Eu1 Ir2 Si2 (space group I4/mmm, No. 139) was studied in r²SCAN, where its volume per atom equals 17.1 Å^3/atom. Measurements on it find a volume of 16.78 Å³/atom (diffraction). Within r²SCAN, Ba3 Mn2 Ni4 P6 (space group I4/mmm, No. 139) is found to have a volume per atom of 19.3 Å^3/atom. Br1 S1 Ti1 (space group P21/m, No. 11) was studied in r²SCAN, where its volume per atom equals 23.1 Å^3/atom. Be2 La1 Pt3 (space group P6/mmm, No. 191) was studied in PBE, where its volume per atom equals 15.8 Å^3/atom. UPdAsH (space group P3m1) was studied in r²SCAN, where its volume per atom equals 16.0 Å^3/atom. Within r²SCAN, Cl6 Na2 Zr1 (space group P321, No. 150) is found to have a volume per atom of 26.6 Å^3/atom. Within PBE, Cs1 F1 (space group F-43m, No. 216) is found to have a volume per atom of 36.8 Å^3/atom. Experiment gives Cs1 F1 (Fm-3m) a volume of 27.11 Å³/atom (diffraction). Rb3Bi2Cl9 (space group P321) was studied in r2SCAN+rVV10, where its volume per atom equals 32.1 Å^3/atom. Within PBE, C14 Laves phase ScRe2 is found to have a volume per atom of 17.4 Å^3/atom. In the lab, ScRe2 (P63/mmc) shows a volume of 17.23 Å³/atom (diffraction). Co1 K2 O2 (space group Ibam, No. 72) was studied in r2SCAN+rVV10, where its volume per atom equals 16.3 Å^3/atom. Cs1 O4 Tl1 W1 (space group Cm, No. 8) was studied in HSEsol, where its volume per atom equals 21.6 Å^3/atom. Al8 Ce2 Fe9 (space group R-3m, No. 166) was studied in PBE, where its volume per atom equals 14.8 Å^3/atom. Within r²SCAN, Co2FeGa (space group Fm-3m) is found to have a volume per atom of 11.4 Å^3/atom. As measured, it has a volume of 11.80 Å³/atom (diffraction). Cd2 Hf9 Li3 Mg4 (space group R3, No. 146) was studied in r²SCAN, where its volume per atom equals 21.1 Å^3/atom. Within PBE, Nb1 S4 Tl3 (space group I-43m, No. 217) is found to have a volume per atom of 29.9 Å^3/atom. Within r²SCAN, Cs1 O3 Ru1 (space group P63/mmc, No. 194) is found to have a volume per atom of 18.1 Å^3/atom.